DFT results

Compound & Symmetry & System & Functional & Remark & top zone-centre optical mode [cm-1] & experimental value \\
\hline
CaInVF$_{6}$ & P312 & uniaxial ε_[0001] = -2.25%, ε$_{⊥}$ = 0 & DFT-PBEsol & without LO-TO splitting & 493 & - \\
ZrTiPt$_{2}$Si$_{2}$ & P$\bar{4}$m2 & ε$_{biax}$ = -4.5% in the (001) plane, all other strains zero & DFT-PBEsol & without LO-TO splitting & 387 & - \\
HgZn$_{3}$S$_{2}$Se$_{2}$ & Pm & - & SOGGA & without LO-TO splitting & 323 & - \\
tetragonal lithium aluminum selenide & P4̄m2 & - & rev-vdW-DF2 & without LO-TO splitting & 449 & - \\
δ-AuSn & P63/mmc & -0.5% uniaxial strain along [11-20] & PET-OMat-S (machine-learned potential) & without LO-TO splitting & 152 & - \\
SnO$_{2}$ (tin(IV) oxide) & C2/m & - & DFT-r2SCAN & without LO-TO splitting & 756 & SnO2 (rutile, P42/mnm): highest zone-centre phonon = 782 cm⁻¹ (single crystal, B2g, Raman active) \\
XeF$_{2}$ (xenon(II) fluoride) & I4/mmm & 6 GPa & r2SCAN+D3(BJ) & without LO-TO splitting & 507 & - \\
In$_{3}$GaAl$_{2}$Sb$_{6}$ & P$\bar{4}$m2 & - & PET-OMAD-S+D3(BJ) (machine-learned potential) & without LO-TO splitting & 323 & - \\
InCu2Sn4 & R-3m & +1% biaxial strain in the (11-20) plane & PET-OMAD-S (machine-learned potential) & without LO-TO splitting & 152 & - \\
MgCdPd$_{3}$Si & R3m & uniaxial ε_[1$\bar{1}$00] = +1.6%, ε$_{⊥}$ = 0 & DFT-PBEsol & without LO-TO splitting & 356 & - \\
HgIn$_{4}$As$_{4}$S & R3m & - & DFT-PBEsol & without LO-TO splitting & 300 & - \\
Cu$_{2}$HgZrSe$_{2}$Te$_{2}$ & Fmm2 & - & PET-OMAD-S (machine-learned potential) & without LO-TO splitting & 258 & - \\
LaOBr (lanthanum oxide bromide) & P4/nmm & 1 GPa & DFT-PBEsol & without LO-TO splitting & 446 & - \\
MnPd$_{7}$ & Fm$\bar{3}$m & constrained to the MnFe$_{7}$ lattice & DFT-r2SCAN & without LO-TO splitting & 341 & - \\
In4GaAs2Sb3 & R3m & - & DFT-r2SCAN & without LO-TO splitting & 215 & - \\
SiGe & P3m1 & +1.5% equibiaxial strain in (0001) & DFT-r2SCAN & without LO-TO splitting & 410 & Si0.5Ge0.5 (diamond-type random alloy, Fd-3m): highest zone-centre phonon = 490 cm⁻¹ (film, 300 K, Raman scattering) \\
Ca$_{2}$Cu$_{2}$AsSb & P$\bar{6}$m2 & -1.2% equibiaxial strain in (10$\bar{1}$0) & DFT-r2SCAN & without LO-TO splitting & 243 & - \\
Mg2CdHgZnS5 & Cm & - & DFT-PBEsol & without LO-TO splitting & 352 & - \\
Mg$_{2}$Ge (dimagnesium germanide) & P4/nmm & - & DFT-PBEsol & without LO-TO splitting & 311 & - \\
Nb$_{2}$MoZn & P4/mmm & -2.25% uniaxial strain parallel to [110] & DFT-r2SCAN & without LO-TO splitting & 254 & - \\
CuHf$_{2}$Sb$_{3}$ & P$\bar{4}$m2 & - & DFT-PBEsol & without LO-TO splitting & 176 & - \\
ScSb$_{3}$Se$_{6}$ & R3m & - & rVV10 & without LO-TO splitting & 244 & - \\
zinc-blende ZnS & F$\bar{4}$3m & shear strain of +4.5% between the [110] and [001] directions & DFT-PBEsol & without LO-TO splitting & 283 & unstrained ZnS (F-43m): highest zone-centre phonon = 276.9 cm⁻¹ (inelastic neutron scattering at room temperature) \\
LiIrS$_{2}$ & R$\bar{3}$m & - & DFT-PBEsol & without LO-TO splitting & 339 & - \\
MgGeN$_{2}$ (magnesium germanium nitride) & R$\bar{3}$m & +3% equibiaxial strain in (10$\bar{1}$0) & DFT-r2SCAN & without LO-TO splitting & 665 & - \\
CaGa$_{2}$O$_{4}$ (monocalcium gallate) & Cmcm & - & r2SCAN+D3(BJ)-ATM & without LO-TO splitting & 712 & - \\
BaCa$_{2}$Mg & Fm$\bar{3}$m & - & DFT-HSE06 & without LO-TO splitting & 144 & - \\
rhombohedral bismuth iron oxide & R3c & -3% equibiaxial strain in (0001) & DFT-HSE06 & without LO-TO splitting & 713 & unstrained BiFeO3 (rhombohedral R3c): highest zone-centre phonon = 525 cm⁻¹ (bulk sample, E mode, Raman spectroscopy) \\
SrLa$_{2}$ & I4/mmm & - & DFT-PBEsol & without LO-TO splitting & 105 & - \\
ScMn2Si2 & I4/mmm & - & HISS & doubtful; without LO-TO splitting & 509 & - \\
AgZnAlSe3 & Cm & - & DFT-PBEsol & without LO-TO splitting & 378 & - \\
Mo2N & P-31m & - & DFT-HSE06 & without LO-TO splitting & 640 & - \\